{"formula": "SnCdSeO₆", "sg": "P312, no. 149", "xc": "HSE06", "theoretical lowest direct bandgap [eV]": 3.326}
{"formula": "AlNaAsH", "sg": "P6₃mc, no. 186", "case": "at p = 6 GPa", "xc": "PBEsol+D3(BJ)-ATM", "low-frequency dielectric constant": 9.7}
{"formula": "GaZn₂SrSi", "sg": "I4mm, no. 107", "case": "+1.6% [100] uniaxial strain", "xc": "r2SCAN", "atomic volume [Å³/atom]": 19.6}
{"formula": "RbCl", "sg": "R3m, no. 160", "xc": "TPSS", "theoretical lowest direct bandgap [eV]": 5.311, "measured": "RbCl (Fm-3m): band gap 8.3 eV"}
{"formula": "MgTe", "sg": "R3̄m, no. 166", "case": "-1% [112̄0] uniaxial strain", "xc": "rev-vdW-DF2", "ΔE vs. the undeformed cell [meV per atom]": 0.355, "uniaxial normal stress (compression negative) [GPa]": -0.338}
{"formula": "BiO₂", "sg": "C2/c, no. 15", "case": "+3% [001] uniaxial strain", "xc": "LDA", "ΔE vs. the undeformed cell [meV per atom]": 4.516, "uniaxial normal stress (compression negative) [GPa]": 3.408}
{"formula": "AlGaInP₃", "sg": "Imm2, no. 44", "xc": "MS2", "remark": "doubtful: it includes the strain energy of another functional's geometry", "formation energy [eV/atom]": -0.46}
{"formula": "ZnCd₆Se₇", "sg": "R3m, no. 160", "xc": "PBEsol", "formation energy [eV/atom]": -0.57}
{"formula": "LiNbO3-type SnZnO₃", "sg": "R3c, no. 161", "xc": "EV93", "average ε∞": 4.411, "static refractive index n(0) averaged over directions": 2.100}
{"formula": "Cs3RbTlBr5", "sg": "P1", "xc": "PBEsol", "average ε∞": 2.982, "static refractive index n(0) averaged over directions": 1.727}
{"formula": "Y2S2Se", "sg": "Immm", "xc": "r2SCAN", "reciprocal of the direction-averaged inverse hole effective mass [mₑ]": 0.706, "polycrystalline shear modulus in the Voigt-Reuss-Hill approximation [GPa]": 28.11, "E_VRH [GPa]": 72.08, "Poisson's ratio (Voigt–Reuss–Hill average)": 0.282, "polycrystalline longitudinal elastic wave velocity vl [km/s]": 4.900}
{"formula": "CdNaClBr₂", "sg": "P2₁/m, no. 11", "xc": "r2SCAN+D3(BJ)-ATM", "remark": "without LO-TO splitting", "highest-frequency Γ mode without LO–TO splitting [cm-1]": 243}
{"formula": "Al₃CuRu₂", "sg": "P4/mmm, no. 123", "xc": "PBEsol", "C33 [GPa]": 316.3, "C44 [GPa]": 106.8, "ħω_p (directional average) [eV]": 5.156, "ab-plane unscreened plasma frequency [eV]": 5.677, "ωp ∥ c [eV]": 3.912, "orientationally averaged ρλ figure of merit [10⁻¹⁶ Ω m²]": 12.69}
{"formula": "ZnSrOTe", "sg": "P6₃mc, no. 186", "case": "+1.5% biaxial (101̄0) strain at constant perpendicular cell length", "xc": "r2SCANh", "theoretical bandgap energy [eV]": 2.85}
{"formula": "Ag₃Mg", "sg": "Pmmm, no. 47", "xc": "OFR2", "atomic volume [Å³/atom]": 17.1, "measured": "Ag3Mg (Pm-3m): volume 17.34 Å³/atom (diffraction)"}
{"formula": "MgZnCd5Te7", "sg": "Cm", "xc": "PBEsol", "incompressibility [GPa]": 41}